formula; symmetry; system; functional; remark; result; experiment
Ga2PAs; P3m1; -; PET-OMAD-S (machine-learned potential); -; incompressibility 70 GPa; -
Ca2CdSnF8; P4mm; -; PBE+D3(BJ); -; E_f -2.91 eV atom⁻¹; -
LiMgPdSn; F-43m; -; r²SCAN; -; mean atomic volume 16.9 Å^3/atom; volume = 16.54 Å³/atom (diffraction)
SnGeSi2O8; Immm; at 3 GPa; rigid-ion Morse (force field); -; mean atomic volume 9.4 Å^3/atom; -
RuTiC; P-62m; -; PET-MAD-S 1.6 (machine-learned potential); -; "polycrystalline shear modulus in the Voigt-Reuss-Hill approximation 135.6 GPa; modulus of elasticity (Hill average) 347.4 GPa; C11 472.8 GPa; C12 214.2 GPa; C13 159.5 GPa; C33 392.7 GPa"; -
Pb2ZrSiO6; Amm2; -; r²SCAN; -; E_f -2.50 eV atom⁻¹; -
MgH2O2; -; sheet; PBEsol+D3(BJ); -; reciprocal of the direction-averaged inverse hole effective mass 1.076 m0; -
SnSi5Ge6; C2; +1% biaxial strain in the (010) plane; GGA-PBE; -; mean atomic volume 23.6 Å^3/atom; -
HfSSe; C2/m; +1.2% shear strain between [010] and [100]; PBE+D3(BJ); -; "mean NN distance 2.583 Å; shortest center-to-vertex distance in the Hf coordination polyhedron 2.543 Å; largest Hf–ligand distance in the first coordination shell 2.666 Å"; -
ZrHfCaPbO6; F-43m; -; GGA-PBEsol; without LO-TO splitting; highest Γ-point phonon frequency 871 cm^-1; -
Zn2CaN2; P-3m1; -; GGA-PBE; -; mean atomic volume 12.6 Å^3/atom; -
Zr6BSnSi; P-6; -; BLYP; -; mean atomic volume 20.7 Å^3/atom; -
Au2Ga2SeTe3; Fmm2; -; GGA-PBEsol; -; "volumetric mass density 8.827 g cm⁻³; mean NN distance 2.640 Å; length of lattice vector a 6.565 Å; b-axis lattice constant 11.72 Å; cell parameter along the c axis 9.729 Å; average distance from the Au site to its 10 nearest neighbors 3.235 Å"; -
LaTeCl; P4/nmm; -3.6% uniaxial strain along [110]; r²SCAN; -; effective mass of electrons 0.42 m0; -
CuPt-ordered GaInAs2; R3m; +0.5% biaxial strain in the (0001) plane; GGA-PBE; -; softest optical mode frequency at q = 0 (negative if unstable) 49.06 cm^-1; -
BiSbTe3; C2/m; -; rVV10; -; E_f -0.11 eV atom⁻¹; -
MoWO6; Cmmm; at 15 GPa; r²SCAN; -; "length of lattice vector a 7.197 Å; b-axis lattice constant 12.47 Å; cell parameter along the c axis 7.457 Å; volumetric mass density 5.596 g cm⁻³; mean NN distance 1.862 Å; shortest center-to-vertex distance in the O coordination polyhedron 1.858 Å"; -
ZnMgO2; P3m1; +0.8% biaxial strain in the (0001) plane; GGA-PBE; -; "length of lattice vector a 3.326 Å; cell parameter along the c axis 5.164 Å; volumetric mass density 4.084 g cm⁻³; mean NN distance 2.002 Å; shortest center-to-vertex distance in the Zn coordination polyhedron 2.013 Å; largest Zn–ligand distance in the first coordination shell 2.015 Å"; -
stannous sulfide (SnS); -; 2D sheet, on the lattice of PbS; r²SCAN; -; electron affinity χ 3.16 eV; -
TiVO4; Cmmm; -; PET-OMat-S (machine-learned potential); -; mean atomic volume 10.5 Å^3/atom; -
Mg2PCl; R3m; -; PBE+D3(BJ); -; mean atomic volume 24.4 Å^3/atom; -
hexagonal diamond Si; P63/mmc; -; GGA-PBEsol; -; mean atomic volume 20.1 Å^3/atom; Si (Fd-3m): volume = 20.02 Å³/atom (diffraction)
SnGeSb2Te5; Cm; +1% uniaxial strain along [001]; GGA-PBE; -; "E(ε) − E(0) 0.245 meV/atom; axial stress under uniaxial loading (tensile positive) 0.337 GPa"; -
PbScY; I4/mmm; -2.25% biaxial strain in the (001) plane; r²SCAN; -; mean atomic volume 26.3 Å^3/atom; -
CoFeCaSb2; I-4m2; -; GGA-PBEsol; not the ground state; "density of states N(E) averaged over approximately E_F ± 0.2 eV 0.954 states/eV per atom; spin polarization around the Fermi energy -20.72 %; largest local spin magnetic moment μ_spin 1.842 μB"; -
ZrTiSe2Te2; Pm; on the lattice of TiPtSe2Te2; PBE+D3(BJ); -; calculated energy band gap 0.00 eV; -
GaAu3Mg3Sb; R3m; on the lattice of Ag3Au3GaSb; GGA-PBEsol; -; calculated energy band gap 0.00 eV; -
W2NbTa2C5; R-3m; +1.5% biaxial strain in the (0001) plane; GGA-PBEsol; -; "length of lattice vector a 3.161 Å; cell parameter along the c axis 37.74 Å; volumetric mass density 13.46 g cm⁻³; mean NN distance 2.203 Å; shortest center-to-vertex distance in the C coordination polyhedron 2.173 Å; largest C–ligand distance in the first coordination shell 2.242 Å"; -
zinc-blende HfC; F-43m; -; MACE-MPA-0 (machine-learned potential); -; "polycrystalline shear modulus in the Voigt-Reuss-Hill approximation 48.23 GPa; modulus of elasticity (Hill average) 130.2 GPa; relative energy (rocksalt phase = 0) 653.3 meV/atom"; HfC (Fm-3m): shear modulus = 186 GPa (average shear modulus), Young's modulus = 460 GPa
LaRbAsCl; R3m; +1% biaxial strain in the (0001) plane; HSE06@PBE; -; calculated energy band gap 2.68 eV; -
Al2YLuO6; R32; -; GGA-PBEsol; -; "volumetric mass density 6.948 g cm⁻³; mean NN distance 1.944 Å; length of lattice vector a 5.231 Å; cell parameter along the c axis 12.52 Å; average distance from the Lu site to its 3 nearest neighbors 2.165 Å"; -
Pb3CaI8; -; 2D sheet; HSE06@PBE; -; calculated minimum direct band gap 3.806 eV; -